{"formula": "Mg₃Pd₂CuGa₃", "sg": "No. 189", "xc": "PBEsol", "electronic density of states near the Fermi level (within about 0.2 eV) [states/eV per atom]": 0.357}
{"formula": "HfWTiN₃", "sg": "No. 164", "xc": "PET-OMAD-S (machine-learned potential)", "E_form [eV/atom]": -1.28}
{"formula": "rhombohedral BaBiO₃", "case": "under +3.38% shear between [1-100] and [0001]", "xc": "PBEsol", "remark": "doubtful: the cells may differ in a second way, such as a distortion that only some of them made, so their differences needn't come from the stated change; without LO-TO splitting", "highest phonon wavenumber at q = 0 (without LO–TO splitting) [cm⁻¹]": 482, "experimental value": "unstrained BaBiO3 (breathing-distorted perovskite, C2/m): highest zone-centre phonon = 565 cm⁻¹ (Raman scattering)"}
{"formula": "BeCdSi₂As₄", "sg": "No. 82", "case": "uniaxially strained by -1.5% along [001]", "xc": "r²SCAN", "energy difference ΔE with respect to the unstrained lattice [meV/atom]": 1.228, "uniaxial stress (+ tensile, − compressive) [GPa]": -1.210}
{"formula": "TaNiSi", "sg": "No. 216", "case": "(001) plane strained biaxially by -1%", "xc": "r²SCAN", "atomic volume [Å3/atom]": 14.7}
{"formula": "Ba₂SrMg", "sg": "No. 123", "xc": "PET-MAD-S 1.6 (machine-learned potential)", "remark": "without LO-TO splitting", "highest phonon wavenumber at q = 0 (without LO–TO splitting) [cm⁻¹]": 149}
{"formula": "zinc-blende CdSe", "sg": "F-43m", "xc": "PBEsol", "bulk modulus [GPa]": 52, "experimental value": "CdSe (P63mc): bulk modulus = 55 GPa"}
{"formula": "NaLiCdTiO₄", "sg": "No. 82", "case": "+3% biaxial strain parallel to (001), zero out-of-plane strain", "xc": "r²SCAN", "energy difference ΔE with respect to the unstrained lattice [meV/atom]": 11.44, "average in-plane stress (tensile positive) [GPa]": 4.267}
{"formula": "AlWN₃", "sg": "No. 11", "xc": "r²SCAN", "calculated lowest direct bandgap [eV]": 2.479}
{"formula": "MgTe", "sg": "No. 160", "case": "+1% biaxial strain parallel to (0001), zero out-of-plane strain", "xc": "HSE06", "calculated VBM–CBM gap [eV]": 3.14, "experimental value": "unstrained MgTe (F-43m): band gap = 3.5 eV (quoted in the Experimental column of Table 1)"}
{"formula": "Ca₄Sc₆O₁₃", "sg": "No. 217", "xc": "HSE12s", "electron effective mass [m0]": 0.56}
{"formula": "MgCd₄SeTe₄", "sg": "No. 44", "xc": "HSE06", "calculated lowest direct bandgap [eV]": 1.710}
{"formula": "Cs₂Mg₄Se₃S", "sg": "No. 38", "xc": "GAM", "electronic density of states near the Fermi level (within about 0.2 eV) [states/eV per atom]": 0.184}
{"formula": "ReIn", "sg": "No. 191", "xc": "HISS", "C33 [GPa]": 323.9, "C44 [GPa]": 54.86, "νH": 0.289, "polycrystalline longitudinal elastic wave velocity vl [km s⁻¹]": 4.905, "polycrystalline transverse sound velocity [km s⁻¹]": 2.674, "θD from elastic constants [K]": 326.7}
{"formula": "VHfCN", "sg": "No. 119", "xc": "HSE06", "atomic volume [Å3/atom]": 10.5}
{"formula": "TaNb₃N₄", "sg": "No. 8", "xc": "HSE06", "electron effective mass [m0]": 0.46}
{"formula": "In₂CO", "sg": "No. 166", "xc": "PBEsol", "E_form [eV/atom]": -0.04}
{"formula": "SnFCl", "sg": "P4/nmm", "xc": "r²SCAN", "remark": "without LO-TO splitting", "highest phonon wavenumber at q = 0 (without LO–TO splitting) [cm⁻¹]": 288}
{"formula": "Zn₃Ga₂", "sg": "No. 164", "xc": "r²SCAN", "E_form [eV/atom]": 0.15}
{"formula": "MgAg₂SiS₄", "sg": "No. 82", "xc": "r²SCAN", "remark": "without LO-TO splitting", "highest phonon wavenumber at q = 0 (without LO–TO splitting) [cm⁻¹]": 497}
{"formula": "La₄PdAg₃", "sg": "No. 123", "xc": "MACE-MPA-0 (machine-learned potential)", "Voigt–Reuss–Hill shear modulus [GPa]": 15.32, "VRH-averaged elastic modulus E [GPa]": 41.72, "C11 [GPa]": 67.55, "C12 [GPa]": 40.74, "C13 [GPa]": 41.70, "C33 [GPa]": 68.68}
{"formula": "zinc-blende SiGe", "xc": "PBEsol", "remark": "without LO-TO splitting", "highest phonon wavenumber at q = 0 (without LO–TO splitting) [cm⁻¹]": 407, "experimental value": "Si0.5Ge0.5 (diamond-type random alloy, Fd-3m): highest zone-centre phonon = 490 cm⁻¹ (film, 300 K, Raman scattering)"}
{"formula": "TaPt₂", "sg": "No. 63", "xc": "PET-OMat-S (machine-learned potential)", "remark": "doubtful", "E_form [eV/atom]": -0.76}
{"formula": "LuInSb₂O₈", "sg": "No. 8", "xc": "LC-ωPBE", "calculated VBM–CBM gap [eV]": 9.00}